{"formula": "PdHfP", "sg": "P-62m", "xc": "AM05", "volume [Å³/atom]": 15}
{"formula": "Co2La2SiGeP2", "sg": "P2_1/m", "case": "spins ferromagnetic", "xc": "r2SCAN", "remark": "doubtful", "volume [Å³/atom]": 19}
{"formula": "Be2Cd3Se4Te", "sg": "R3m", "xc": "PET-OMAD-S+D3(BJ) (machine-learned potential)", "volume [Å³/atom]": 24}
{"formula": "MoCo3Si4", "sg": "R3", "case": "+0.5% biaxial strain in the (0001) plane", "xc": "GFN1-xTB (tight binding)", "volume [Å³/atom]": 13}
{"formula": "wurtzite InSb", "sg": "P63mc", "case": "+2.4% uniaxial strain along [0001]", "xc": "LDA", "volume [Å³/atom]": 34, "observed": "unstrained InSb (F-43m): volume 33.98 Å³/atom (diffraction)"}
{"formula": "Ca4AgSnN2", "sg": "Amm2", "case": "+2.4% uniaxial strain along [001]", "xc": "r2SCAN", "volume [Å³/atom]": 22}
{"formula": "CuAgCdSiSe2Te2", "sg": "C2", "xc": "PBEsol", "volume [Å³/atom]": 26}
{"formula": "CuBa2LiO4", "sg": "P4/mmm", "xc": "N12", "volume [Å³/atom]": 15}
{"formula": "AgBaPO4", "sg": "I-4", "xc": "PBEsol", "volume [Å³/atom]": 18}
{"formula": "Zn2Cu2AgAu2", "sg": "C2/m", "xc": "HSE06", "volume [Å³/atom]": 15}
{"formula": "PdNi2Ti", "sg": "P4/mmm", "xc": "mBEEF", "volume [Å³/atom]": 12}
{"formula": "Co2Cu", "sg": "I4/mcm", "xc": "PBEsol", "volume [Å³/atom]": 11}
{"formula": "Hg4S3Se", "sg": "P-4m2", "xc": "PBEsol", "volume [Å³/atom]": 26}
{"formula": "Al3N2Sb", "sg": "Immm", "xc": "PBEsol", "volume [Å³/atom]": 14}
{"formula": "FeGa5", "sg": "I4/mcm", "xc": "r2SCAN", "volume [Å³/atom]": 16}
{"formula": "AlZnMg2", "sg": "P1", "xc": "PBEsol", "volume [Å³/atom]": 19}
{"formula": "C16H30Si2", "sg": "P-1", "case": "at 1 GPa", "xc": "rVV10", "volume [Å³/atom]": 8, "observed": "C16H30Si2 (P-1) at ambient pressure: volume 9.78 Å³/atom (178 K, diffraction)"}
{"formula": "YCsCl2Br2", "sg": "R3m", "xc": "PBEsol", "volume [Å³/atom]": 33}
{"formula": "Ni2Pd9S", "sg": "P4/mmm", "xc": "PBEsol", "volume [Å³/atom]": 14}
{"formula": "SnTiCa2PN3", "sg": "Pm", "xc": "r2SCAN", "volume [Å³/atom]": 15}
{"formula": "CoAg2AuIn2", "sg": "P3m1", "xc": "PBEsol", "volume [Å³/atom]": 17}
{"formula": "Li2AgIn", "sg": "F-43m", "xc": "PET-OMat-S (machine-learned potential)", "volume [Å³/atom]": 18, "observed": "volume 17.74 Å³/atom (diffraction)"}
{"formula": "Mg3Y4Ga", "sg": "P4/mmm", "xc": "PET-OMat-S (machine-learned potential)", "volume [Å³/atom]": 26}
{"formula": "Ag4Mg2CaSr", "sg": "Pmm2", "xc": "r2SCAN", "volume [Å³/atom]": 24}
{"formula": "PtHf3S2Se6", "sg": "P2/m", "case": "+1% uniaxial strain along [010]", "xc": "r2SCAN+D3(BJ)", "volume [Å³/atom]": 24}
{"formula": "TaAuF6", "sg": "P4_2/mcm", "xc": "r2SCAN", "volume [Å³/atom]": 15}
{"formula": "Sn2SrBa2O7", "sg": "I4/mmm", "xc": "SevenNet-l3i5 (machine-learned potential)", "volume [Å³/atom]": 16}
{"formula": "Au2Pd3Ti", "sg": "Cmmm", "xc": "r2SCAN", "volume [Å³/atom]": 16}
{"formula": "Na3LaCl6", "sg": "R3", "xc": "PBEsol", "volume [Å³/atom]": 27}
{"formula": "Ga3AlSe2S2", "sg": "P3m1", "case": "+1.2% uniaxial strain along [1-100]", "xc": "rev-vdW-DF2", "volume [Å³/atom]": 23}
{"formula": "Pb2SnSTe2", "sg": "Imm2", "xc": "r2SCAN", "volume [Å³/atom]": 32}
{"formula": "AlAsSe", "sg": "P2_1/m", "xc": "rev-vdW-DF2", "volume [Å³/atom]": 26}